Zn4AuZr (space group P6/mmm), under biaxial strain of -0.8% in the (11-20) plane
functional: r2SCAN
remark: without LO-TO splitting
highest-frequency Γ mode without LO–TO splitting: 228 cm-1

HfInSb (space group P4/nmm)
functional: PET-OMat-S (machine-learned potential)
remark: without LO-TO splitting
highest-frequency Γ mode without LO–TO splitting: 171 cm-1

Li2O (space group P4_2/mnm)
functional: r2SCAN
remark: without LO-TO splitting
highest-frequency Γ mode without LO–TO splitting: 713 cm-1
measured: Li2O (antifluorite, Fm-3m): highest zone-centre phonon = 520 cm⁻¹ (powder, Raman spectroscopy)

SnInSb (space group F-43m), in the InSnBi lattice
functional: LDA
remark: doubtful; without LO-TO splitting
highest-frequency Γ mode without LO–TO splitting: 84 cm-1

Cd2Si2PSbAs2 (space group C2), +2% [010] uniaxial strain
functional: r2SCAN
remark: without LO-TO splitting
highest-frequency Γ mode without LO–TO splitting: 446 cm-1

Ga3Ca2Si (space group Cm)
functional: PBEsol
remark: without LO-TO splitting
highest-frequency Γ mode without LO–TO splitting: 262 cm-1

SnHg4Se5 (space group I-4), on the lattice of SnCd4Se5
functional: r2SCAN
remark: without LO-TO splitting
highest-frequency Γ mode without LO–TO splitting: 171 cm-1

NaAg2AlCl6 (space group R3)
functional: HSE06
remark: without LO-TO splitting
highest-frequency Γ mode without LO–TO splitting: 331 cm-1

Zn2Hg2BeSe5 (space group I-4m2)
functional: PET-OMAD-S+D3(BJ) (machine-learned potential)
remark: without LO-TO splitting
highest-frequency Γ mode without LO–TO splitting: 487 cm-1

WP (space group I4_1md)
functional: PET-OMat-S (machine-learned potential)
remark: without LO-TO splitting
highest-frequency Γ mode without LO–TO splitting: 431 cm-1

Zn4S3Se (space group P3m1)
functional: r2SCAN
remark: without LO-TO splitting
highest-frequency Γ mode without LO–TO splitting: 337 cm-1

NiGe (space group P4/nmm), -1.5% biaxial strain in the (110) plane
functional: r2SCAN
remark: without LO-TO splitting
highest-frequency Γ mode without LO–TO splitting: 312 cm-1

CuPd2Hf (space group I4/mmm)
functional: HSE06
remark: without LO-TO splitting
highest-frequency Γ mode without LO–TO splitting: 196 cm-1

Pb2Sn2S3Se (space group Cm)
functional: r2SCAN
remark: without LO-TO splitting
highest-frequency Γ mode without LO–TO splitting: 221 cm-1

CaBa2Se3 (space group P-3m1)
functional: PBEsol
remark: without LO-TO splitting
highest-frequency Γ mode without LO–TO splitting: 213 cm-1

Pb3GeSSe3 (space group Cm), in the Pb3SnSSe3 lattice
functional: r2SCAN
remark: without LO-TO splitting
highest-frequency Γ mode without LO–TO splitting: 192 cm-1